First-principles data

NaMgSb [P4/nmm] was studied in r²SCAN, where its heat of formation equals -0.66 eV/atom.

Within rev-vdW-DF2, MoTeSe [P-3m1] is found to have a heat of formation of -0.44 eV/atom.

olivine-type Ca2SnS4 was studied in r²SCAN+rVV10, where its heat of formation equals -1.62 eV/atom.

Within r²SCAN+rVV10, ScZr3N4 [Pm-3m] is found to have a heat of formation of -2.10 eV/atom.

MnIn31Te16S32 [Cm] was studied in r²SCAN+rVV10, where its heat of formation equals -0.61 eV/atom.

Within r²SCAN, Sr4BiRuV6O22 [P1] is found to have a heat of formation of -2.66 eV/atom.

Within r²SCAN, scheelite-type HfGeO4 is found to have a heat of formation of -2.83 eV/atom.

PdTe4 [Pmna] was studied in rev-vdW-DF2, where its heat of formation equals -0.14 eV/atom.

MoAlB MAB phase [Cmcm] was studied in r²SCAN, where its heat of formation equals -0.48 eV/atom. Experimentally, MoAlB (Cmcm) has a formation enthalpy of -132 kJ/mol (layered orthorhombic MoAlB, ceramic, 298 K, thermal analysis and calorimetry with literature data for MoB and Al).

Within r²SCAN+rVV10, CaRh2 [Fd-3m] is found to have a heat of formation of -0.42 eV/atom.

Within r²SCAN, YNiGe3 [Cmmm] is found to have a heat of formation of -0.61 eV/atom.

ScHf6N8 [Fm-3m] was studied in r²SCAN, where its heat of formation equals -1.93 eV/atom.